HSE06 hybrid DFT gives CaInVF6 [P312] (+1% [0001] uniaxial strain) a unit cell dimension a of 5.730 Å, a lattice parameter c of 5.847 Å, a D_calc of 3.194 g/cm3, a mean NN distance of 2.086 Å, a shortest bond length from V to its first coordination sphere of 1.954 Å and a maximum first-shell bond length around vanadium of 1.954 Å.
HSE06 hybrid DFT gives Sr2Bi2O2Se3 [C2/m] (+3% biaxial strain in the (001) plane) a unit cell dimension a of 14.01 Å, a b lattice parameter of 4.216 Å, a lattice parameter c of 9.583 Å, a D_calc of 6.147 g/cm3, a mean NN distance of 2.458 Å and a shortest bond length from Sr to its first coordination sphere of 2.477 Å.
r2SCAN meta-GGA gives ditantalum silicide [I4/mcm] a unit cell dimension a of 6.172 Å, a lattice parameter c of 5.044 Å, a D_calc of 13.48 g/cm3, a mean NN distance of 2.595 Å, a shortest bond length from Si to its first coordination sphere of 2.522 Å and a maximum first-shell bond length around silicon of 2.631 Å. Experimentally, Ta2Si (I4/mcm) has a = 6.157, c = 5.039 Å (Al2Cu type, tetragonal) and a density of 13.554 g/cm³ (X-ray).
r2SCAN+rVV10 predicts that C10O10Tc2 [C2/c] has a unit cell dimension a of 17.36 Å, a b lattice parameter of 6.809 Å, a lattice parameter c of 14.19 Å, a D_calc of 2.326 g/cm3, a mean NN distance of 1.214 Å and an angle between the a and c axes of the conventional cell of 125.9 deg.
r2SCAN meta-GGA gives BaWN3 [C2/m] a unit cell dimension a of 13.87 Å, a b lattice parameter of 3.904 Å, a lattice parameter c of 6.498 Å, a D_calc of 7.119 g/cm3, a mean NN distance of 1.916 Å and an angle between the a and c axes of the conventional cell of 105.5 deg.
r2SCAN meta-GGA predicts that LiAgHgSnS3Te [P1] has a unit cell dimension a of 5.879 Å, a b lattice parameter of 5.893 Å, a lattice parameter c of 7.223 Å, a D_calc of 5.292 g/cm3 and a mean NN distance of 2.500 Å.
r2SCAN+rVV10 predicts that HfWSe2Te2 [P3m1] (pressure: 1.5 GPa) has a unit cell dimension a of 3.636 Å, a lattice parameter c of 12.81 Å, a D_calc of 8.782 g/cm3, a mean NN distance of 2.661 Å and an average W-site bond length (6 nearest neighbors) of 2.660 Å.
HSE06 hybrid DFT gives ordered Rb0.5Na0.5PbSb0.25As0.75 [Cm] (-1% (001) biaxial strain) a unit cell dimension a of 25.28 Å, a b lattice parameter of 4.313 Å, a lattice parameter c of 7.578 Å, a D_calc of 5.848 g/cm3, a mean NN distance of 2.951 Å and a shortest bond length from Pb to its first coordination sphere of 2.804 Å.
r2SCAN meta-GGA gives Cs2NaZnF6 [Fm-3m] (+1% (111) biaxial strain) a unit cell dimension a of 8.738 Å, a D_calc of 4.661 g/cm3, a mean NN distance of 2.233 Å, a shortest bond length from F to its first coordination sphere of 1.970 Å, a maximum first-shell bond length around fluorine of 1.970 Å and a strain perpendicular to the (111) plane of -0.694 %.
r2SCAN meta-GGA predicts that TaNb2VN4 [Pmm2] (+3% (001) biaxial strain) has a unit cell dimension a of 2.996 Å, a b lattice parameter of 5.824 Å, a lattice parameter c of 4.944 Å, a D_calc of 9.116 g/cm3, a mean NN distance of 2.186 Å and a shortest bond length from V to its first coordination sphere of 2.174 Å.
DFT (PBEsol) gives double perovskite NaBa2O6I a unit cell dimension a of 8.306 Å, a D_calc of 6.033 g/cm3 and a mean NN distance of 2.137 Å. Experimentally, NaBa2O6I (Fm-3m) has a = 8.338 Å (293 K, powder X-ray diffraction).
r2SCAN meta-GGA gives Sr4WSnO8 [P4/mmm] a unit cell dimension a of 3.981 Å, a lattice parameter c of 12.82 Å, a D_calc of 6.385 g/cm3, a mean NN distance of 2.143 Å, a shortest bond length from W to its first coordination sphere of 1.990 Å and a maximum first-shell bond length around tungsten of 2.093 Å.
HSE06 hybrid DFT predicts that Mg2SnZnO4 [P2/m] (pressure: 16 GPa) has a unit cell dimension a of 5.277 Å, a b lattice parameter of 2.992 Å, a lattice parameter c of 5.540 Å, a D_calc of 5.981 g/cm3, a mean NN distance of 2.086 Å and a shortest bond length from Zn to its first coordination sphere of 2.139 Å.
r2SCAN meta-GGA predicts that Zr2Ir3CuSi4 [P-4m2] (+3% (001) biaxial strain) has a unit cell dimension a of 4.043 Å, a lattice parameter c of 9.644 Å, a D_calc of 9.848 g/cm3, a mean NN distance of 2.487 Å, a shortest bond length from Si to its first coordination sphere of 2.300 Å and a maximum first-shell bond length around silicon of 2.397 Å.
HSE06 hybrid DFT gives tristrontium tungstate [C2/m] (+2% (010) biaxial strain) a unit cell dimension a of 10.32 Å, a b lattice parameter of 5.826 Å, a lattice parameter c of 6.095 Å, a D_calc of 5.899 g/cm3, a mean NN distance of 2.100 Å and a shortest bond length from W to its first coordination sphere of 1.928 Å.
r2SCAN+D3(BJ) predicts that RbPaF6 [Cmme] (at 5 GPa) has a unit cell dimension a of 7.688 Å, a b lattice parameter of 9.723 Å, a lattice parameter c of 6.618 Å, a D_calc of 5.780 g/cm3, a mean NN distance of 2.227 Å and a shortest bond length from F to its first coordination sphere of 2.100 Å. Experimentally, RbPaF6 (Cmme) has a = 8.048, b = 12.025, c = 5.861 Å (X-ray diffraction, on the paper's own axes).